Computed values

Crystal	Space group	System	Method	Remark	Workfunction [eV]	experiment
vanadium silicide (VSi2)	P6_222, #180	(10-13) slab, outer planes as cut: Si/V2/Si/Si2 at depths of 0.0/0.3/0.7/1.0 Å	r2SCAN+rVV10//rev-vdW-DF2	not checked against measurements	4.17	VSi2 (P6222): work function 3.2 eV (298 K)
Ni-Al compound NiAl	Pm-3m, #221	(3 2 0) slab, unreconstructed, vicinal to (110), most stable step-edge termination (PBEsol, mid-range chemical potentials), lowest-coordinated atom 8-fold Al, excess of 0.5 Al atoms per period relative to bulk plus terraces	PBEsol	not checked against measurements	4.50	NiAl (CsCl structure (B2), Pm-3m): work function 4.81 eV ((110) face, photoemission low-energy cutoff)
titanium nitride (TiN)	Fm-3m, #225	(2 2 3) slab, unreconstructed, vicinal to N-terminated (111), most stable step-edge termination (PBEsol, mid-range chemical potentials), lowest-coordinated atom 3-fold N, deficit of 0.33 N atoms per period relative to bulk plus terraces	LDA on rescaled PBEsol geometries	not checked against measurements	6.28	TiN (Fm-3m): work function 3.74 eV
iridium silicide (IrSi)	Pnma, #62	(1 1 1) slab, outer planes as cut: Si/Ir/Ir/Si at depths of 0.0/0.8/1.1/1.9 Å, axes: 5.6 × 3.3 × 6.3 Å	optB88-vdW//rev-vdW-DF2	not checked against measurements; the surface reconstructs far from this termination	5.10	IrSi (Pnma): work function 5.08 eV (photoemission in UHV)
Ir(111) with Ta in a quarter of its top layer	-	-	r2SCAN+rVV10	the added element's arrangement is assumed	5.42	-
niobium silicide (NbSi2)	P6_422, #181	(10-11) slab, outer planes as cut: NbSi/Nb/NbSi/Si at depths of 0.0/0.6/1.2/1.7 Å	RPBE//rev-vdW-DF2	not checked against measurements	3.72	NbSi2 (P6222): work function 4.18 eV (298 K)
nickel silicide (NiSi2)	-	(0 2 1) slab, fluorite structure, unreconstructed, vicinal to (111), terraces terminated by a complete Si-Ni-Si trilayer, most stable edge termination in PBEsol at mid-range chemical potentials, lowest-coordinated atom 6-fold Si, Si excess of 1 per period relative to bulk plus terraces	LDA on rescaled PBEsol geometries	not checked against measurements	4.99	-
Cu(111) with a 0.25 ML sulfur adlayer	-	-	r2SCAN+rVV10	the added element's arrangement is assumed	5.66	-
two layers of pseudomorphic Pt on Ru(0001)	-	-	r2SCAN+rVV10	the added element's arrangement is assumed	5.85	-
tungsten silicide (WSi2)	-	(4 3 -3) face, C11b structure, unreconstructed, vicinal to (110)	RPBE on rescaled PBEsol geometries	not checked against measurements	4.16	-
Al-Ti compound Al3Ti	I4/mmm, #139	(2 1 1) slab, outer planes as cut: Al/Ti/Al/Al at depths of 0.0/0.4/0.8/1.3 Å, axes: 3.8 × 3.8 × 8.6 Å	optB88-vdW//rev-vdW-DF2	not checked against measurements	4.07	-
molybdenum silicide (MoSi2)	-	(3 2 0) slab, C11b structure, unreconstructed, vicinal to (110)	r2SCAN+rVV10 on rescaled PBEsol geometries	not checked against measurements	4.47	-
molybdenum silicide (Mo5Si3)	I4/mcm, #140	(1 0 0) slab, outer planes as cut: Mo2/Si2/Mo2/Mo2Si2 at depths of 0.0/0.6/1.4/2.2 Å, axes: 9.7 × 9.7 × 4.9 Å	RPBE//rev-vdW-DF2	not checked against measurements	4.41	-
Co	P63/mmc	(11-28) surface, unreconstructed, vicinal to (0001)	PBEsol	not checked against measurements	4.51	Co (phase not stated): work function 5 eV (clean surface in vacuum)
RuAl	Pm-3m	(301) surface, unreconstructed, vicinal to Al-ended (100), second lowest-energy edge termination in PBEsol at midway chemical potentials, whose least coordinated atom is Al with 8 neighbours, with 0.5 fewer Al atoms per period than the crystal and its terraces would have	RPBE on rescaled PBEsol geometries	not checked against measurements	3.89	-
two layers of pseudomorphic W on Mo(110)	-	-	r2SCAN+rVV10	the added element's arrangement is assumed	4.96	-
nickel silicide (NiSi)	Pnma, #62	(1 1 1) slab, outer planes as cut: Si/Ni/Ni/Si at depths of 0.0/0.7/1.0/1.7 Å, axes: 5.2 × 3.4 × 5.6 Å	rev-vdW-DF2	not checked against measurements; the surface reconstructs far from this termination	4.93	NiSi (Pnma): work function 4.82 eV
In	I4/mmm	(100) surface, body-centred tetragonal structure, 16.1 Å slab, relaxed in the 1×1 cell, cut between atomic planes 1.61 Å apart	r2SCAN	in r2SCAN the structure is unstable, or nearly so, even before it's strained	3.97	In (I4/mmm): work function 4.09 eV (polycrystal, photoelectric effect)
CuAl2	I4/mcm	(211) surface, outer planes as cut: Cu/Al/Al/Al at depths of 0.0/0.2/0.5/0.7 Å, axes: 6.0 × 6.0 × 4.9 Å	optB88-vdW//rev-vdW-DF2	not checked against measurements	4.33	-
zirconium silicide (ZrSi2)	Cmcm, #63	(1 1 1) slab, outer planes as cut: Si2/Si/Zr/Zr at depths of 0.0/0.8/0.9/1.7 Å, axes: 3.7 × 14.8 × 3.7 Å	r2SCAN+rVV10//rev-vdW-DF2	not checked against measurements	4.56	ZrSi2 (Cmcm): work function 3.8 eV (298 K)
titanium silicide (TiSi2)	Fddd, #70	(1 1 3) slab, outer planes as cut: Ti/Si/Si/Si at depths of 0.0/0.2/0.8/1.0 Å, axes: 4.8 × 8.3 × 8.5 Å	r2SCAN+rVV10//rev-vdW-DF2	not checked against measurements	3.75	TiSi2 (Fddd): work function 3.95 eV
titanium silicide (TiSi)	Pnma, #62	(2 1 0) slab, outer planes as cut: Ti2/Si2/Si2/Ti2 at depths of 0.0/0.1/1.8/1.9 Å, axes: 6.5 × 3.6 × 5.0 Å	rev-vdW-DF2	not checked against measurements	4.07	-
CoSi	P213	(201) surface, outer planes as cut: Si/Si/Si/Co at depths of 0.0/0.4/0.6/0.8 Å	optB88-vdW//rev-vdW-DF2	not checked against measurements	4.90	CoSi (P213): work function 4.87 eV (polycrystal)
CoSi2	-	(375) surface, fluorite structure, unreconstructed, terrace ending in a whole Si-Co-Si layer, vicinal to (111), second lowest-energy edge termination in PBEsol at midway chemical potentials, whose least coordinated atom is Si with 5 neighbours, stoichiometric	RPBE on rescaled PBEsol geometries	not checked against measurements	4.75	-
Al	Fm-3m, #225	(3 5 4) slab, unreconstructed (111) vicinal	RPBE on rescaled PBEsol geometries	not checked against measurements	4.06	Al (Fm-3m): work function 4.25 eV (approximate value)
Mo-Al compound Mo3Al	Pm-3n, #223	(1 1 0) slab, outer planes as cut: Mo2/Mo2/Mo2/Al2 at depths of 0.0/0.9/1.8/2.6 Å	optB88-vdW//rev-vdW-DF2	not checked against measurements	4.22	-
Zr-Al compound ZrAl3	I4/mmm, #139	(0 0 1) slab, outer planes as cut: Al2/Al/Zr/Al2 at depths of 0.0/2.2/2.3/4.3 Å, axes: 4.0 × 4.0 × 17.3 Å	optB88-vdW//rev-vdW-DF2	not checked against measurements	4.34	ZrAl3 (phase not stated): work function 3.31 eV (1400 K, approximate)
platinum silicide (PtSi)	Pnma, #62	(1 0 0) slab, outer planes as cut: Pt/Pt/Si/Si at depths of 0.0/0.1/1.0/1.9 Å, axes: 5.7 × 3.6 × 6.0 Å	optB88-vdW//rev-vdW-DF2	not checked against measurements	5.47	PtSi (Pnma): work function 4.97 eV
Ni-Al compound Ni2Al3	P-3m1, #164	(10-10) slab, outer planes as cut: AlNi/AlNi/Al/AlNi at depths of 0.0/1.2/2.3/3.5 Å, axes: 4.0 × 4.0 × 4.9 Å	rev-vdW-DF2	not checked against measurements	4.53	-
rhodium silicide (RhSi)	Pnma, #62	(1 0 0) slab, outer planes as cut: Si/Si/Rh/Rh at depths of 0.0/0.7/1.7/1.8 Å, axes: 5.6 × 3.1 × 6.4 Å	optB88-vdW//rev-vdW-DF2	not checked against measurements	5.06	-
scandium silicide (ScSi)	Cmcm, #63	(1 3 1) slab, outer planes as cut: Sc/Si/Si/Sc at depths of 0.0/0.3/0.4/0.7 Å, axes: 4.0 × 9.9 × 3.7 Å	optB88-vdW//rev-vdW-DF2	not checked against measurements	3.75	-
hafnium silicide (HfSi)	Pnma, #62	(1 1 1) slab, outer planes as cut: Hf/Si/Si/Hf at depths of 0.0/0.7/1.0/1.7 Å, axes: 6.9 × 3.8 × 5.2 Å	optB88-vdW//rev-vdW-DF2	not checked against measurements	3.74	-